Calculated properties

- LiTaCoAl(110) [F-43m, cubic], 8.3 Å film: HSE06 (remark: doubtful: it includes the strain energy of another functional's geometry) specific surface energy 2.4 J/m2
- In3GaSe3S [Pm, monoclinic], freestanding sheet, 2 layers: HSE06+D3(BJ) (remark: doubtful) ionisation energy 6.0 eV
- Fe3Co5Ni2 [Cm], Ru substituting for Fe (site 1 of 3), 1 in 9: r²SCAN DOS within ~0.4 eV of EF 0.864 states/eV per atom, spin polarisation near the Fermi level -63.40 %, total magnetization of the cell 52.52 μ_B, highest spin magnetic moment among all atomic sites 2.771 μ_B
- Sr5Ga2Al3Sn [P-6m2, hexagonal], neutral Ga on the Al site (Ga(Al)), 33-atom cell, from the pure elements: r²SCAN defect formation enthalpy ΔHf -0.2 eV
- Ga6As5Sb [Pmm2, orthorhombic], Sn atom occupying an As lattice site (Sn(As)) (site 2 of 3), 1 in 20: r2SCAN+SOC (remark: doubtful: it includes the strain energy of another functional's geometry) ΔE_sub 1.6 eV
- Y6Te3Se2 [C2/m, monoclinic], neutral Se vacancy (V(Se)), 33-atom cell: r2SCAN+rVV10 DOS within ~0.4 eV of EF 0.618 states/eV per atom
- SrRh4Si3 [P4/mmm], neutral Sr vacancy, 32-atom cell: r²SCAN DOS within ~0.4 eV of EF 0.347 states/eV per atom
- ordered Sc0.5In0.5N [C2/c, monoclinic], Cd atom occupying an In lattice site (Cd(In)), 1 in 8: r²SCAN calculated maximum gap around the Fermi energy 2.045 eV, calculated highest occupied to lowest unoccupied eigenvalue gap 0.000 eV
- CaNiO3 [R-3c]: PET-OMAD-S (machine-learned potential) volume 10 Å³ per atom
- CoTeI, neutral Te on the I site (Te(I)) in a sheet, 36-atom cell, from the pure elements: GGA-PBEsol defect formation enthalpy ΔHf 1.0 eV
- alpha-zinc orthovanadate: HSE06 calculated maximum gap around the Fermi energy 4.508 eV, calculated highest occupied to lowest unoccupied eigenvalue gap 4.508 eV [lab value: band gap 2.96 eV (powder, UV-vis absorption edge with integrating sphere)]
- Sc2TiAs3(110) [I4/mmm, tetragonal], 5.3 Å film: r²SCAN DOS within ~0.2 eV of EF 0.373 states/eV per atom
- MoCo2(001) [Cmcm, orthorhombic], 10.2 Å film: WC net spin moment 0.3 Bohr magnetons per atom
- TaSnSe2 [P-6m2, hexagonal]: HSE06 calculated VBM–CBM gap 0.0 eV
- NbIr, (101) surface slab, about 9 Å thick, with Mn for the outermost Nb: vdW-DF2 net spin moment 0.8 Bohr magnetons per atom
- Y2Ge3N4O3, (100) surface slab, about 8 Å thick (on the ordered crystal's own axes): r²SCAN E_vac − E_CBM 3.6 eV
- Sr3PbBa2B2N6 [I4mm]: vdW-DF3-opt1 E_f -0.9 eV/atom
- Cs2AgNbS4(010) [Fddd, orthorhombic], 17.6 Å film: HSE06 calculated VBM–CBM gap 2.6 eV
- Ba2PdGe, (11-20) surface slab, about 9 Å thick (on the ordered crystal's own axes), with Au for the outermost Pd: GAM DOS within ~0.2 eV of EF 0.809 states/eV per atom
- Rh2Sn(001) [Pnma, orthorhombic], 8.0 Å film: MACE-MPA-0 (machine-learned potential) specific surface energy 1.5 J/m2
- TiAu2Cu [P4/mmm, tetragonal], Pt atom occupying an Au lattice site (Pt(Au)), 1 in 16: GGA-PBEsol (remark: doubtful: the cells may differ in a second way, such as a distortion that only some of them made, so their differences needn't come from the stated change) ΔE_sub -0.6 eV
- Fe2Co3Ge(10-10) [P-3m1, trigonal], 10.3 Å film: r²SCAN net spin moment 1.8 Bohr magnetons per atom
- FePt2(11-20) [P63/mmc, hexagonal], 8.6 Å film: LDA vacuum work function 5.5 eV
- Ni4Pd2InSn [Amm2, orthorhombic]: RPA@r2SCAN E_f -0.3 eV/atom
- Sn4S3SeTe4 [P3m1], neutral Te vacancy (site 1 of 4), 36-atom cell: GAM (remark: doubtful: the cells may differ in a second way, such as a distortion that only some of them made, so their differences needn't come from the stated change) DOS within ~0.4 eV of EF 0.247 states/eV per atom
- CaPt2GeSi(100) [P4/nmm, tetragonal], 10.6 Å film: PET-OMAD-S (machine-learned potential) specific surface energy 0.9 J/m2
- SrSnO3 [Cmcm], Bi substituting for Sn, 1 in 6: GGA-PBEsol ΔE_sub 2.6 eV
- TaAu5(010) [Amm2, orthorhombic], 4.2 Å film: HSE06 calculated VBM–CBM gap 0.0 eV
- Y4SiPSe2 [P2/m]: LDA DOS within ~0.4 eV of EF 0.262 states/eV per atom
- Ta3Nb2Au [Cmmm, orthorhombic]: LDA (remark: doubtful: it includes the strain energy of another functional's geometry) Nb5Au–Ta5Au mixing energy (Cmmm endmembers as reference) -12.14 meV/atom
- ordered Sn0.5Ge0.5 [Cm, monoclinic]: SevenNet-0 (machine-learned potential) E_f 0.0 eV/atom
- HP2-SiS2 [P21/c], Fe substituting for Si (site 2 of 3), 1 in 12: BEEF-vdW total magnetization of the cell 2.001 μ_B, highest spin magnetic moment among all atomic sites 1.559 μ_B